First-principles data

Q: What does MACE-MPA-0+D3(BJ) (machine-learned potential) give for TlInP₂ in R3m, no. 160 ((112̄0)-plane biaxial strain: +2%) (remark: without LO-TO splitting)?
A: The highest-frequency Γ mode without LO–TO splitting is 312 cm-1.

Q: What does GGA-PBE give for a sheet of Ga2TeSe (remark: without LO-TO splitting)?
A: The highest-frequency Γ mode without LO–TO splitting is 290 cm-1.

Q: What does PET-OMAD-S (machine-learned potential) give for 2H-silver ([0001] axis strained uniaxially by -1%) (remark: without LO-TO splitting)?
A: The highest-frequency Γ mode without LO–TO splitting is 171 cm-1.

Q: What does GGA-PBE give for lead titanate in Pm3̄m, no. 221 (at the lattice parameters of PbHfO₃) (remark: without LO-TO splitting)?
A: The highest-frequency Γ mode without LO–TO splitting is 384 cm-1.
When unstrained PbTiO3 (tetragonal perovskite, P4mm) is measured, the highest zone-centre phonon is 626.8 cm⁻¹ (ceramic, 300 K, unpolarised Raman).

Q: What does rigid-ion Morse (force field) give for ferroelectric orthorhombic zirconia ((001)-plane biaxial strain: -0.5%) (remark: without LO-TO splitting)?
A: The highest-frequency Γ mode without LO–TO splitting is 902 cm-1.
As measured, unstrained ZrO2 (monoclinic, P21/c) has a highest zone-centre phonon of 757 cm⁻¹ (highest Raman-active mode, Raman spectroscopy).

Q: What does GFN1-xTB (tight binding) give for Sn4PbSi3 in Pmm2 (remark: without LO-TO splitting)?
A: The highest-frequency Γ mode without LO–TO splitting is 401 cm-1.

Task: estimate the PET-OMat-S (machine-learned potential) result for Hg₂SSe in P3m1, no. 156 (remark: without LO-TO splitting).
Answer: highest-frequency Γ mode without LO–TO splitting 223 cm-1

Task: estimate the DFT-LDA result for wurtzite aluminum phosphide in P6₃mc, no. 186 (remark: without LO-TO splitting).
Answer: highest-frequency Γ mode without LO–TO splitting 440 cm-1

Q: What does PET-OMat-S (machine-learned potential) give for CoMn₃Te₄ in P3̄m1, no. 164 (remark: not the ground state; without LO-TO splitting)?
A: The highest-frequency Γ mode without LO–TO splitting is 164 cm-1.

Q: What does GGA-PBE give for tantalum pentoxide in Pbam, no. 55 (remark: without LO-TO splitting)?
A: The highest-frequency Γ mode without LO–TO splitting is 991 cm-1.

Task: estimate the GGA-PBEsol result for D019 YAl3 in P63/mmc (-3.6% biaxial strain in the (0001) plane, other dimensions held) (remark: without LO-TO splitting).
Answer: highest-frequency Γ mode without LO–TO splitting 342 cm-1

Task: estimate the SCAN result for 3C-silicon carbide (remark: without LO-TO splitting).
Answer: highest-frequency Γ mode without LO–TO splitting 789 cm-1
When it is measured, the highest zone-centre phonon is 797.5 cm⁻¹ (3C (zinc blende), 292 K, FTIR reflectance).

Q: What does GGA-PBEsol give for calcium lanthanum sulfide in I4̄2d, no. 122 (ε_biax = +2% in the (001) plane, all other strains zero) (remark: without LO-TO splitting)?
A: The highest-frequency Γ mode without LO–TO splitting is 274 cm-1.

Q: What does SevenNet-0 (machine-learned potential) give for MgGe₃Zn₂O₆ in P3m1, no. 156 (remark: without LO-TO splitting)?
A: The highest-frequency Γ mode without LO–TO splitting is 564 cm-1.

Q: What does PBE+D3(BJ) give for gallium(II) sulfide in R3̄m, no. 166 ([11̄00] axis strained uniaxially by -3%) (remark: without LO-TO splitting)?
A: The highest-frequency Γ mode without LO–TO splitting is 375 cm-1.
Experimentally, GaS (3R rhombohedral R-3m) has a highest zone-centre phonon of 362 cm⁻¹ (film, Raman).

Q: What does GGA-PBEsol give for cadmium thiogallate in Fd3̄m, no. 227 (at the lattice parameters of CdIn₂S₄) (remark: without LO-TO splitting)?
A: The highest-frequency Γ mode without LO–TO splitting is 320 cm-1.
Measurements on unstrained CdGa2S4 (I-4) find a highest zone-centre phonon of 367 cm⁻¹ (infrared reflectivity).

Q: What does SevenNet-0 (machine-learned potential) give for GeHfO₃ in I4/m, no. 87 (remark: without LO-TO splitting)?
A: The highest-frequency Γ mode without LO–TO splitting is 799 cm-1.

Task: estimate the GGA-PBEsol result for NaLaZr₂O₆ in Imm2, no. 44 (ε_biax = +3.6% in the (001) plane, all other strains zero) (remark: without LO-TO splitting).
Answer: highest-frequency Γ mode without LO–TO splitting 719 cm-1

Q: What does GFN1-xTB (tight binding) give for silicon in C2/m, no. 12 ((001)-plane biaxial strain: -0.8%) (remark: without LO-TO splitting)?
A: The highest-frequency Γ mode without LO–TO splitting is 468 cm-1.
In experiments on unstrained Si (Fd-3m), the highest zone-centre phonon is 520 cm⁻¹ (Raman scattering).

Q: What does DFT-LDA give for RbF in Fm-3m (on the lattice of CsF) (remark: without LO-TO splitting)?
A: The highest-frequency Γ mode without LO–TO splitting is 90 cm-1.
When unstrained RbF (NaCl structure, Fm-3m) is measured, the zone-centre TO phonon is 163 cm⁻¹ (80 K, inelastic neutron scattering).

Q: What does GGA-PBEsol give for CaCuP in P6₃/mmc, no. 194 ([0001] axis strained uniaxially by -3%) (remark: without LO-TO splitting)?
A: The highest-frequency Γ mode without LO–TO splitting is 310 cm-1.

Q: What does bond-order (force field) give for zinc-blende GaAs in F-43m (+2% biaxial strain in the (001) plane, other dimensions held) (remark: without LO-TO splitting)?
A: The highest-frequency Γ mode without LO–TO splitting is 292 cm-1.
When unstrained GaAs (F-43m) is measured, the highest zone-centre phonon is 269 cm⁻¹ (far-infrared ellipsometry).

Q: What does r²SCAN give for a freestanding sheet of gold(I) bromide (+1% in-plane biaxial strain) (remark: without LO-TO splitting)?
A: The highest-frequency Γ mode without LO–TO splitting is 241 cm-1.

Task: estimate the DFT-LDA result for Ge2SbAlTe5 in P3m1 (remark: without LO-TO splitting).
Answer: highest-frequency Γ mode without LO–TO splitting 274 cm-1